Computed values

formula  symmetry  case  functional  remark  result  lab value
Ge3La2Rh4Zn  P-4m2  neutral antisite rhodium on the germanium sublattice (Rh_Ge) (5-fold site), 30-atom cell  r2SCAN  -  DOS within ~0.4 eV of E_F 0.566 states/eV per atom  -
GaIn2Mg6  Immm  -  r2SCAN  -  average bond length from In to its 12 closest atoms 3.137 Å  -
Sc3SeSi  P2_1/m  -  LDA  doubtful: it includes the strain energy of another functional's geometry  enthalpy of formation -1.0 eV per atom  -
NiScSn  -  (100)-oriented slab, about 10 Å thick  r2SCAN  -  DOS within ~0.2 eV of E_F 0.475 states/eV per atom  -
AgAlSe2  P-4m2  lead at the silver position (Pb_Ag), 1 in 8  MS-PBEl  -  calculated largest gap near E_F 1.357 eV; calculated electronic gap between occupied and empty levels 0.000 eV  undoped AgAlSe2 (I-42d): band gap 2.55 eV
In2AlNP2  Imm2  -  PBEsol  doubtful: the gap is so narrow that the bands may be crossed or inverted  calculated energy band gap 0.1 eV  -
HfS2Se4Zr2  Cm  -  rVV10  doubtful  conduction-band effective mass 0.56 m_e  -
Ge4SSnTe4  Cm  -  PBEsol  -  calculated energy band gap 0.3 eV  -
Cd2S5Zn3  Cm  phosphorus at the sulfur position (P_S) (next to 4 Zn), 1 in 15  HSE06  doubtful  calculated largest gap near E_F 2.272 eV  -
Al3Ga2NP4  Imm2  -  r2SCAN  -  average Al nearest-neighbor distance 2.235 Å  -
Ga2Pt2Rh (0001)  P-3m1  10.4 Å film  LDA  doubtful: it includes the strain energy of another functional's geometry  surface energy 1.6 J m-2  -
Al2GaN6Sc3  Pm  neutral antisite scandium on the aluminum sublattice (Sc_Al) (site 2 of 2), 24-atom cell, from the pure elements  r2SCAN  -  formation enthalpy -1.6 eV  -
Al4AsN2P  P3m1  -  r2SCAN  -  DOS within ~0.2 eV of E_F 0.031 states/eV per atom  -
GaGeSe  C2/m  -  r2SCAN+D3(BJ)  -  G_H 23.58 GPa; aggregate Young's modulus Y (VRH) 58.41 GPa; ν_H 0.238  -
Pb4SSe4Sn  C2/m  -  PBEsol  -  G_H 30.42 GPa; aggregate Young's modulus Y (VRH) 77.06 GPa; ν_H 0.267; longitudinal sound velocity v_l (polycrystalline) 3.490 km s⁻¹; v_t (polycrystal) 1.968 km s⁻¹; elastic Debye temperature θ_D 216.2 K  -
MgCdTe2  R3m  (11-20) surface, 9.2 Å film  HSE12  -  calculated energy band gap 2.9 eV  -